Calculated properties

SrPdGa3 (Cmcm), +3% axial strain along [100] at fixed cross-section by DFT-LDA → calculated Eg 0.0 eV
NbAg (P4/nmm), (001)-plane biaxial strain: +1% by r2SCAN meta-GGA → density of states N(E) averaged over approximately EF ± 0.2 eV 0.714 states/eV per atom, average band velocity magnitude at EF 4.252 10⁵ m/s, strain energy 2.360 meV atom⁻¹, mean in-plane stress (negative in compression) 2.210 GPa
fcc copper, (001)-plane biaxial strain: +1% by r2SCAN meta-GGA (remark: doubtful: the differences between the cells may be largely numerical noise or rounding) → density of states N(E) averaged over approximately EF ± 0.2 eV 0.280 states/eV per atom
elemental antimony (P63/mmc) by DFT-LDA (remark: doubtful: it includes the strain energy of another functional's geometry) → relative energy vs. the R-3m polymorph 242.0 meV atom⁻¹
Ga3P2Sb (P3m1) by DFT (PBE) → lattice parameter a 4.059 angstrom, unit cell dimension c 9.972 angstrom, D_calc 4.586 g cm⁻³, mean nearest-neighbour distance 2.426 angstrom
Re2MoO9 (P4/mmm), (110)-plane biaxial strain: +3% by DFT-LDA → lattice parameter a 3.767 angstrom, unit cell dimension c 11.61 angstrom, D_calc 6.178 g cm⁻³, mean nearest-neighbour distance 1.889 angstrom, shortest Mo–X distance (X in the first shell) 1.884 angstrom, longest Mo–neighbour distance in the first coordination sphere 1.978 angstrom
GaGe (P63/mmc) by PET-MAD-S 1.6 (machine-learned potential) → ΔHf 0.3 eV/atom
FeCoGa2 (P4/mmm) by DFT (PBEsol) → cell volume per atom 12 Å^3/atom
KLaZr2O6 (Pmm2) by MACE-MPA-0+D3(BJ) (machine-learned potential) → G_Hill 68.89 GPa, modulus of elasticity (Hill average) 177.9 GPa, Poisson's ratio (Voigt–Reuss–Hill average) 0.292, longitudinal sound velocity vl (polycrystalline) 6.685 km s⁻¹, isotropic aggregate VS 3.626 km s⁻¹, Debye temperature from elastic constants 494.4 K
Ru2MoSi6 (Immm) by PET-OMat-S (machine-learned potential) (remark: without LO-TO splitting) → highest optical phonon frequency at Γ 421 1/cm
fluorite-type platinum dialuminide, (001)-plane biaxial strain: +1% by MACE-MPA-0 (machine-learned potential) → minimum optical phonon frequency ω_min at the Γ point (imaginary modes negative) 218.1 1/cm
Sn5OS4 (I4/mmm) by MACE-MPA-0 (machine-learned potential) → ΔHf -0.5 eV/atom
NaSb (P21/c), +3% [100] uniaxial strain by PET-OMat-S (machine-learned potential) → strain energy 1.077 meV atom⁻¹, σ_uniaxial (tensile > 0) 0.382 GPa
dipotassium sodium aluminum hexafluoride (Fm-3m), under biaxial strain of -2.25% in the (111) plane, other dimensions fixed by DFT (PBEsol) → strain energy 5.263 meV atom⁻¹, mean in-plane stress (negative in compression) -2.951 GPa
aluminum(III) oxide (R3m), +2.4% axial strain along [0001] at fixed cross-section by GW (G0W0@PBE) → calculated Eg^dir 6.188 eV [measured: unstrained Al2O3 (R-3c): band gap 8.8 eV]
tungstia (Pm-3m), -1.5% [110] uniaxial strain by PET-OMAD-S (machine-learned potential) → strain energy 2.138 meV atom⁻¹, σ_uniaxial (tensile > 0) -3.205 GPa
metallic silver (R-3m) by EAM (force field) → relative energy vs. the P63/mmc polymorph 0.06 meV atom⁻¹
SnGeSb4Te8 (C2/m) by rVV10 → ΔHf -0.1 eV/atom
Mn2SeTe (P-6m2), -2.4% uniaxial strain along [0001] by DFT (PBEsol) → cell volume per atom 19 Å^3/atom
MgBi (P-6m2), under biaxial strain of +2% in the (0001) plane, other dimensions fixed by DFT (PBEsol) → calculated Eg 0.0 eV
magnesium silicon diphosphide (Pna21), using the MgSiAs2 cell parameters by DFT (PBEsol) → minimum optical phonon frequency ω_min at the Γ point (imaginary modes negative) 100.3 1/cm, average high-frequency dielectric constant 9.039, n_avg (long-wavelength limit, mean over directions) 3.006 [measured: unstrained MgSiP2 (I-42d): electronic permittivity 7.622 (single crystal, along c, ellipsometry)]
ordered Mg0.75Zn0.25O (Pm-3m), -0.5% [110] uniaxial strain by PBE+D3 → strain energy 0.212 meV atom⁻¹, σ_uniaxial (tensile > 0) -1.388 GPa
ferrous telluride (Fm-3m) by HSE06 hybrid DFT (remark: not the ground state) → magnetic moment 1.8 μ_B/atom
ordered Ge0.75Si0.25O2 (Cmmm), (001)-plane biaxial strain: +1% by r2SCAN meta-GGA → longest Ge–neighbour distance in the first coordination sphere 1.939 angstrom, (001) out-of-plane strain -0.554 %
ordered Ge0.5Si0.5C (P-4m2) by GLLB-SC → electron band mass 0.31 m_0
ScCu2InO4 (C2/m), (010)-plane biaxial strain: +3% by r2SCAN meta-GGA → strain energy 21.37 meV atom⁻¹, mean in-plane stress (negative in compression) 8.537 GPa
WMoSe4, sheet by DFT (PBE) → electron band mass 0.43 m_0
stannite copper iron tin sulphide by DFT-LDA → cell volume per atom 19 Å^3/atom [measured: volume 19.91 Å³/atom (diffraction)]
Cs2AgAsCl6 (P4/mmm) by DFT (PBEsol) → density of states N(E) averaged over approximately EF ± 0.2 eV 0.124 states/eV per atom, G_Hill 15.00 GPa, modulus of elasticity (Hill average) 38.54 GPa, elastic modulus C11 72.24 GPa, elastic modulus C12 22.68 GPa, elastic modulus C13 14.64 GPa
KTiSSe (Pmm2) by r2SCAN meta-GGA → magnetic moment 0.2 μ_B/atom
KFe2As2 (I4/mmm) by DFT (PBEsol) → density of states N(E) averaged over approximately EF ± 0.2 eV 0.847 states/eV per atom, spin polarisation near the Fermi level -65.08 %, maximum spin magnetic moment on a single atom 0.812 μ_B
ordered WTe0.75S1.25, 2D sheet, strained +1.5% along both in-plane axes by DFT (PBEsol) (remark: doubtful) → workfunction 5.2 eV